Computed values

LDA run on GaAuTi (space group F-43m, no. 216) finished: Poisson's ratio (Hill average) = 0.338, longitudinal speed of sound in a polycrystal = 4.692 km/s, transverse speed of sound in a polycrystal = 2.321 km/s, elastic Debye temperature = 297.2 K
PBEsol run on K2ZrRuO6 (space group Fm-3m) finished: Poisson's ratio (Hill average) = 0.255, longitudinal speed of sound in a polycrystal = 7.944 km/s, transverse speed of sound in a polycrystal = 4.559 km/s, elastic Debye temperature = 647.2 K
PBEsol run on IrGe (space group P213, no. 198) finished: Poisson's ratio (Hill average) = 0.382, longitudinal speed of sound in a polycrystal = 4.481 km/s, transverse speed of sound in a polycrystal = 1.960 km/s, elastic Debye temperature = 270.9 K [experimental value: IrGe (Pnma): Debye temperature 160 K (polycrystal, calorimetric, T^3 term of normal-state low-temperature heat capacity)]
PBEsol run on zinc-blende CdSe (space group F-43m) finished: Poisson's ratio (Hill average) = 0.365, longitudinal speed of sound in a polycrystal = 3.610 km/s, transverse speed of sound in a polycrystal = 1.667 km/s, elastic Debye temperature = 183.6 K [experimental value: CdSe (P63mc): Poisson's ratio 0.37, longitudinal speed of sound 3.86 km/s (single crystal, 300 K, piezoelectrically active mode), transverse speed of sound 1.54 km/s (300 K), Debye temperature 180 K]